Simulation summary

Compound	Space group	experiment	Functional	Cell volume per atom [Å³/atom]
HfTiN	Cmmm, No. 65	-	PET-OMat-S (machine-learned potential)	14
Ba3CdInSb4	Cm, No. 8	-	RPBE	38
B2 AlCo	Pm-3m	-	r²SCAN+rVV10	11
rock-salt AgCl	Fm-3m, No. 225	volume = 21.33 Å³/atom (diffraction)	PET-OMAD-S+D3(BJ) (machine-learned potential)	19
RbNaHI	P4mm, No. 99	-	AM05	35
skippenite (Bi2Se2Te)	R-3m	volume = 29.43 Å³/atom (diffraction)	PET-OMat-S+D3(BJ) (machine-learned potential)	30
YGaAl2O6	R32, No. 155	-	MACE-MPA-0 (machine-learned potential)	10
BiSbSTe2	Cm	-	MACE-MPA-0 (machine-learned potential)	34
KHgSb	P-6m2, No. 187	-	PET-OMat-S (machine-learned potential)	37
ordered Ge1.5Si1.5N4	Pm, No. 6	-	DFT-PBEsol	11
Na2H6SnO6	R-3, No. 148	-	PBE+D3(BJ)	10
Hf3Ge2	P4/mbm, No. 127	-	DFT-PBEsol	18
ordered BeTe0.5Se0.5	P-4m2, No. 115	-	PET-MAD-S 1.6 (machine-learned potential)	20
Fe7Co5Pt2	Cmmm, No. 65	-	MACE-MPA-0 (machine-learned potential)	13
Co4HfZrSi4	Cmmm	-	DFT-PBEsol	13
Ga3AlAs4	Cm	-	MACE-MPA-0 (machine-learned potential)	24